Simulation summary

formula  space group  system  observed  method  result
cubic Sc2FePt  Fm-3m, #225  -  -  GGA-PBEsol  a 6.326 Å
OsTlCl6  R-3m  -  -  r²SCAN  a 9.576 Å; lattice parameter c 8.249 Å
tetragonal LiAgAl2Se4  I-4, #82  -  -  GGA-PBEsol  a 5.878 Å; lattice parameter c 10.87 Å; mass density 4.287 g/cm^3; average nearest-neighbour interatomic distance 2.443 Å; mean bond length at the Al site for 4-fold coordination 2.399 Å
monoclinic Y6C2PS3  C2/m, #12  -  -  r²SCAN  a 6.607 Å; cell length b 11.43 Å; lattice parameter c 6.756 Å
hexagonal PtNi6Ge  P-6m2, #187  -  -  r²SCAN  a 5.054 Å; lattice parameter c 4.167 Å
NbNi7  P-6m2  -  -  r²SCAN  a 5.048 Å; lattice parameter c 4.077 Å
K2Pb2O3  I213  -  a = 8.419 Å (diffraction)  r²SCAN  a 8.450 Å
monoclinic Sc3GaAl2N6  Cm, #8  O on the N site (next to 3 Al and 1 Sc), 8.33% O doping  -  r²SCAN  a 11.22 Å; cell length b 3.365 Å; lattice parameter c 7.691 Å; average distance from the dopant site to its 4 nearest neighbors 2.045 Å; relative change in mean atomic volume -1.091 %
La4SiAs2Se  P2/m  -  -  r²SCAN  a 7.589 Å; cell length b 4.374 Å; lattice parameter c 7.596 Å
TiWMoAl  F-43m  -  -  r²SCAN  a 6.288 Å
A15 Ti3Pd  -  Cd on the Pd site, 1/8 substitution  -  r²SCAN  a 5.060 Å; average distance from the dopant site to its 12 nearest neighbors 2.883 Å; relative change in mean atomic volume 1.138 %
MgBeSn2As4  I-4  -  -  r²SCAN  a 5.815 Å; lattice parameter c 11.75 Å